Compound, Symmetry, Functional, Volume per atom [Å3/atom], expt.
MnFe5, Cmmm, r2SCAN, 12.3, -
Cs2Ac2US6, C2/m, r2SCAN+rVV10, 35.6, -
ScPdZn11, C2/m, r2SCAN, 14.8, -
double perovskite He2CaZrF6, -, r2SCAN, 15.6, -
ordered Hf2Te2.5S0.5, C2/m, r2SCAN+rVV10, 25.6, -
Ca2PmTaO6, Pc, r2SCAN, 13.3, -
Ce4Si2O7S3, I41/amd, r2SCAN, 16.2, "volume 16.16 Å³/atom (298 K, diffraction)"
Rb2CeThS4, P2/m, r2SCAN+rVV10, 28.9, -
Hf4Ir7Ga6, Im-3m, r2SCAN, 15.9, -
Sc6ZnP2S3, C2/m, r2SCAN, 18.5, -
BiMg2RhO6, R3, r2SCAN, 11.3, -
InGaSn, I4mm, r2SCAN, 23.9, -
Ca3In12Ga, P4/mmm, r2SCAN, 25.4, -
Sc2CrH6, Fm-3m, r2SCAN, 7.8, -
Ba2Au3Ga6, P-62m, r2SCAN, 22.9, -
TlAgMoO5, C2/c, r2SCAN, 15.9, -
Ca5Pd2Bi, I4/mcm, r2SCAN, 28.6, -
SrYZn2Ga2, P-3m1, r2SCAN, 22.4, -
C10H10O4, P-1, r2SCAN+rVV10, 9.0, "volume 9.06 Å³/atom (122 K, diffraction)"
CsLiMnS2, I-4m2, r2SCAN, 24.0, -
Eu(SO4)F, Pnma, r2SCAN, 13.9, -
MgNiFeO(PO4)2, Pnma, r2SCAN+U, 11.0, -
Cs3TcF7, P4/mbm, r2SCAN, 20.7, -
CePuMg2Hg4, R-3m, r2SCAN, 24.2, -
BaSr2H6, Immm, r2SCAN, 18.1, -
SrGa2Si2, I4/mmm, r2SCAN, 20.4, -
LiAgPo, F-43m, r2SCAN+rVV10, 25.6, -
Sc6Ge2Te3S, C2/m, r2SCAN, 22.7, -
SrAu6Zn3, P21/c, r2SCAN, 18.9, -
Y4CoCu3, Pmm2, r2SCAN, 21.2, -
Tl4SmDy3S8, R-3m, r2SCAN+rVV10, 25.9, -
ordered FeGa0.5Al0.5, I4/mmm, r2SCAN, 12.9, -